First-principles data

| Crystal | Space group | Theory | Remark | Highest Γ-point phonon frequency [cm-1] | measured |
|---|---|---|---|---|---|
| Ba6Bi2Te3O18 | Immm | r2SCAN | has imaginary modes; without LO-TO splitting | 716 | - |
| GaGeSbSe | #156 | r2SCAN+rVV10 | without LO-TO splitting | 296 | - |
| Zn₃TeS₂ | #9 | r2SCAN | without LO-TO splitting | 314 | - |
| Bi₂TiO₅ | #62 | r2SCAN | has imaginary modes; without LO-TO splitting | 815 | - |
| half-Heusler MgNiBi | F-43m | r2SCAN | without LO-TO splitting | 227 | - |
| V2Cr2C3 | C2/m | r2SCAN | without LO-TO splitting | 731 | - |
| TiMnRhGe | #216 | r2SCAN | without LO-TO splitting | 266 | - |
| delta-manganese(II) orthogermanate | - | r2SCAN+U | without LO-TO splitting | 673 | - |
| TmCuSn | #194 | r2SCAN | has imaginary modes; without LO-TO splitting | 214 | - |
| Cd4OS3 | Pmn21 | r2SCAN | without LO-TO splitting | 409 | - |
| Fe2TeO6 | P42/mnm | r2SCAN+U | without LO-TO splitting | 762 | highest zone-centre phonon = 785 cm⁻¹ (inverse trirutile, ceramic, Raman spectroscopy) |
| manganese(II) borohydride | #118 | r2SCAN | without LO-TO splitting | 2431 | - |
| Ba3F8 | Cm | r2SCAN | has imaginary modes; without LO-TO splitting | 442 | - |
| Gd2Si2O7 | P21/c | r2SCAN | without LO-TO splitting | 1105 | - |
| LaCOB | #8 | r2SCAN | without LO-TO splitting | 1342 | - |
| CoCrS₂ | #115 | r2SCAN+rVV10 | without LO-TO splitting | 379 | - |
| Sr₂Mg₃F₁₀ | #12 | r2SCAN | has imaginary modes; without LO-TO splitting | 567 | - |
| BiNiF5 | C2/c | r2SCAN+U | without LO-TO splitting | 530 | - |
| DyNi₄Cd | #216 | r2SCAN | without LO-TO splitting | 299 | - |
| titanite-type CaAlTaO₅ | - | r2SCAN | without LO-TO splitting | 945 | - |
| CsMn₂P₂ | #139 | r2SCAN | has imaginary modes; without LO-TO splitting | 327 | - |
| Ba(OH)Cl | Pnma | r2SCAN | without LO-TO splitting | 3707 | - |
| Sr₂PbF₆ | #71 | r2SCAN | without LO-TO splitting | 332 | - |
| wurtzite-derived Mg₂SbN₃ | - | r2SCAN | without LO-TO splitting | 741 | - |